With HSE06@PBE, we obtain for BaCd2P2 [P-3m1] (-3% biaxial strain in the (11-20) plane) a calculated lowest direct band-gap energy E_dir of 1.459 eV. As measured, unstrained BaCd2P2 (P-3m1) has a band gap of 1.46 eV (powder, photoluminescence).